Calculated properties

With PBE, we obtain for Li2BaSiTe4 (No. 121) a volume per atom of 32.1 Å³/atom.
With r2SCAN+rVV10, we obtain for Sc2CF2 (No. 164) a volume per atom of 12.2 Å³/atom.
With r2SCAN+rVV10, we obtain for (N4H4)(Cl2)2 (No. 2) a formation energy per atom of -0.05 eV per atom.
Calculations on Th3MnAl3Ge2 (No. 189) with PBE yield a theoretical density of 8.45 g/cm3, an energy above the convex hull of competing phases of 9 meV/atom, a cohesive energy E_c of 5.04 eV per atom and an electronic density of states at the Fermi level N(E_F) of 0.47 per eV per atom.
Calculations on Ti3Ni3Si2B (No. 189) with PBE yield a computed bandgap of 0.00 eV.
Calculations on chalcopyrite CdSiP2 with r2SCAN yield a r2SCAN electronic dielectric constant of 9.61.
With r2SCAN, we obtain for Cs2PbO3 (No. 63) a magnetic moment of 0.00 μ_B/atom.
With r2SCAN+rVV10, we obtain for vacancy-ordered double perovskite Cs2PtI6 a computed dE_g/d ln V of 2.62 eV, a hydrostatic pressure coefficient of E_g of -180.0 meV per GPa and a computed change in the minimum direct gap per unit volumetric strain of 2.51 eV.
With r2SCAN+rVV10, we obtain for Cs2MoI6 (No. 38) a volume per atom of 42.4 Å³/atom.
With HSE06, we obtain for BiGaO3 (No. 8) a computed lowest direct bandgap of 4.01 eV.
Calculations on PH4Br (P4/nmm) with r2SCAN+D4 yield a theoretical density of 2.48 g/cm3 and an energy above the convex hull of competing phases of -120 meV/atom. As measured, it has a density of 2.38 g/cm³.
With r2SCAN, we obtain for PtBi2 (No. 194) a theoretical density of 11.13 g/cm3, a cohesive energy E_c of 3.62 eV per atom and an electronic density of states at the Fermi level N(E_F) of 0.51 per eV per atom. Measurements on PtBi2 (pyrite, Pa-3) find a density of 13.526 g/cm³ (298 K).
Calculations on Na5IO6 (No. 12) with r2SCAN yield a computed bandgap of 2.82 eV.
With HSE06, we obtain for CuInSnS4 thiospinel (No. 74) a computed lowest direct bandgap of 1.53 eV. In the lab, CuInSnS4 (I-4) shows a band gap of 1.4 eV (nanostructure, UV-vis absorption).
With r2SCAN+U, we obtain for Cr3SnO6 (No. 148) a formation energy per atom of -2.14 eV per atom.
With HSE06, we obtain for La2Cd3As4 (No. 156) a computed lowest direct bandgap of 1.12 eV.